Calculated properties

Li4Al3Si3O12Br (P-43n); r²SCAN+rVV10; ΔEf: -3.0 eV/atom
Al2 Ga1 In1 Sb4 (R3m, #160), start: r²SCAN; G0W0@r²SCAN; minimum direct G0W0 band gap (r2SCAN starting point): 0.85 eV; r2SCAN-based G0W0 direct–fundamental gap difference: 0.00 eV
Br5 I2 La1 Ra2 (P2₁/m, #11); r²SCAN+rVV10; volume: 36 Å³ per atom
Al1 La1 Si1 (I4₁md, #109); DFT (PBEsol); PBEsol (∂P/∂T)_V at 300 K: 2.46 MPa/K
Bi2 In2 Se2 Te3 (R3̄m, #166); optB86b-vdW; ΔEf: -0.3 eV/atom
B2 PdBe (Pm-3m); DFT (PBEsol); logarithmic average phonon frequency ω_log: 15.6 meV; London penetration depth λL in the clean limit: 34 nm; coherence length ξ of the defect-free superconductor: 855 nm; λ × mean-squared phonon energy: 383 meV²
niobium ditelluride (R3̄m, #166); r²SCAN+rVV10; volume: 28 Å³ per atom; vs experiment: NbTe2 (C2/m): volume = 26.20 Å³/atom (diffraction)
Ba1 Co1 P1 (P2₁3, #198); r2SCAN meta-GGA; computed bandgap: 0.0 eV
Ba1 Ga6 (P4/mmm, #123); r2SCAN meta-GGA; ΔEf: -0.3 eV/atom
F6 Mg2 Pb1 (P3̄1m, #162); r²SCAN+rVV10; volume: 14 Å³ per atom
wolframite-type scandium tantalate; r²SCAN+rVV10 (remark: without LO-TO splitting); highest optical phonon frequency at Γ: 837 cm⁻¹
Ag1 Au1 Li2 (Fm3̄m, #225); r2SCAN meta-GGA; electron-phonon resistivity at 300 K: 8 μΩ-cm
Al1 Be1 Re2 Si2 (P4mm, #99); r2SCAN meta-GGA (remark: the magnetic order is undecided); magnetization M: 0.1 μB per atom
trifluorosilanol (P1̄, #2), gap: G0W0; the Bethe-Salpeter equation (on r²SCAN's bands); BSE binding energy of the lowest singlet exciton: 1.415 eV; splitting between the lowest singlet and the lowest bright exciton: 397 meV; offset above S1 of the lowest singlet exciton that is not optically dark: 397 meV; total oscillator strength of the first bright excitonic transition: 0.95 per nm³; oscillator strength f of the lowest-energy bright exciton, maximized over light polarization: 2.8 per nm³; energy of the lowest singlet exciton relative to the lowest triplet: 343.3 meV
Al1 Cl6 Hg2 Li1 (P1, #1); r²SCAN+rVV10; highest Γ-point phonon frequency without LO–TO splitting: 516 cm⁻¹; position of the strongest Raman peak between 120 and 400 cm⁻¹: 156 cm⁻¹; scattering efficiency S of the strongest band at Raman shifts from 120 to 400 cm⁻¹: 336.7 10⁻⁹ per cm and steradian; total Raman dS/dΩ (non-LO modes, 120–400 cm⁻¹): 1159.1 10⁻⁹ per cm and steradian; area of the most intense Raman band in the 120–400 cm⁻¹ range as a percentage of the full-spectrum area: 21 %
sodium indate (R3̄m, #166); r2SCAN meta-GGA; electron density-of-states effective mass: 0.304 mₑ; effective electron mass mn* in the direction of lowest mass: 0.286 mₑ; maximum directional electron effective mass: 0.36 mₑ; splitting between the lowest and next conduction bands at the conduction band minimum: 3.98 eV; density of states effective mass of holes mdh: 11.237 mₑ; hole effective mass in the lightest direction: 2.096 mₑ
Be2 Mg1 P2 (P3̄m1, #164); r2SCAN meta-GGA; density ρ: 2.43 g/cm³; energy relative to competing phases: -81 meV/atom; cohesive energy of the solid: 3.79 eV/atom
Au2 Cd1 Rb2 (Immm, #71); r2SCAN meta-GGA; ΔEf: -0.3 eV/atom
Cu2 K1 S2 (Imm2, #44); r2SCAN meta-GGA; volume: 25 Å³ per atom
Cu1 H2 Pd1 (R3̄m, #166); r2SCAN meta-GGA; volume: 8 Å³ per atom
Ba1 K2 O8 W2 (R3̄m, #166); HSE06 hybrid DFT; computed smallest direct band-gap energy Eg,dir: 6.46 eV
lanthanum beryllate (C2/c, #15); HSE06 hybrid DFT; computed smallest direct band-gap energy Eg,dir: 5.70 eV
Ga1 Li2 Mg1 (Fm3̄m, #225); r2SCAN meta-GGA; magnetization M: 0.0 μB per atom
Ga2 Mg1 S2 Te2 (R3̄m, #166); r²SCAN+rVV10, averaged at 300 K; ⟨mh*⟩: 0.72 mₑ